Calculated properties

InScY2N4 (Cm, monoclinic), under biaxial strain of +1% in the (001) plane by PET-OMAD-S (machine-learned potential) → volume 13.3 Å³ per atom
cobalt disilicide (P6/mmm, hexagonal) by MACE-MPA-0 (machine-learned potential) → volume 12.1 Å³ per atom [expt.: CoSi2 (Fm-3m): volume = 12.87 Å³/atom (diffraction)]
Al2In (I4/mmm, tetragonal), at 12 GPa by DFT (PBEsol) → volume 16.9 Å³ per atom
B2NSb (R3m, rhombohedral) by PET-MAD-S 1.6 (machine-learned potential) → volume 12.4 Å³ per atom
Si2N2O (Cmc21), -2% uniaxial strain along [100] by DFT (PBE) → volume 12.0 Å³ per atom [expt.: unstrained Si2N2O (Cmc21): volume = 11.70 Å³/atom (diffraction)]
Pb2TiSnO6 (P4/mmm) by SevenNet-l3i5 (machine-learned potential) → volume 13.3 Å³ per atom
Cr2NbC3 (P-62m, hexagonal), at 10 GPa by DFT (PBEsol) → volume 8.9 Å³ per atom
SnBaO2Cl2 (P4mm, tetragonal) by MACE-MPA-0 (machine-learned potential) → volume 21.9 Å³ per atom
BiInNi4 (F-43m, cubic) by PET-OMat-S (machine-learned potential) → volume 14.9 Å³ per atom
TlKTeI6 (P4_2/mmc, tetragonal), at 3 GPa by DFT-LDA → volume 34.6 Å³ per atom
CaSrS2 (P4/mmm, tetragonal) by DFT (PBEsol) → volume 24.6 Å³ per atom
V3ZrSi2Ge2 (Pm, monoclinic) by DFT (PBEsol) → volume 14.7 Å³ per atom
Fe3SSe2 (P-3m1) by SevenNet-l3i5 (machine-learned potential) → volume 14.3 Å³ per atom
Co12TaTi3 (R-3m, rhombohedral), under biaxial strain of +2.4% in the (0001) plane by EAM (force field) → volume 13.0 Å³ per atom
Y2InSc2N5 (R-3m, rhombohedral) by PET-OMat-S (machine-learned potential) → volume 13.1 Å³ per atom
Ge2Si (P3m1) by rSCAN → volume 21.9 Å³ per atom
PdTiSi2 (Pmc2_1, orthorhombic) by DFT (PBEsol) → volume 14.5 Å³ per atom
SnSi3Ge4 (P3m1, trigonal), under biaxial strain of +2.4% in the (0001) plane by MACE-MPA-0 (machine-learned potential) → volume 24.4 Å³ per atom
Mn2CuCdSb2 (R3m) by DFT (PBEsol) → volume 20.6 Å³ per atom
SrCaAl2O6 (P4/mmm) by DFT (PBE) → volume 10.9 Å³ per atom
BaSrTi2O6 (Amm2) by PET-OMat-S (machine-learned potential) → volume 12.9 Å³ per atom
AlGaInP3 (Cm, monoclinic) by r2SCAN meta-GGA → volume 22.1 Å³ per atom
Pb2SSe (R-3m, rhombohedral), under biaxial strain of +3% in the (0001) plane by TPSS → volume 28.7 Å³ per atom
AlB5N6 (Amm2, orthorhombic) by PET-OMAD-S+D3(BJ) (machine-learned potential) → volume 9.8 Å³ per atom